Formula; Symmetry; Case; Theory; PBEsol band gap [eV]; expt.
platinum rhodium selenide Pt3Rh6Se16; P2/m, monoclinic; compare: mixture; PBEsol; 0.00; -
Y4Te4I; I4/m, tetragonal; compare: mixture; PBEsol; 0.00; -
Ca4Hf3Ta2N10; C2/m; compare: mixture; PBEsol; 0.67; -
gold; P63/mmc, hexagonal; compare: elements; PBEsol; 0.00; Au (Fm-3m): band gap 0 eV (a metal, no gap)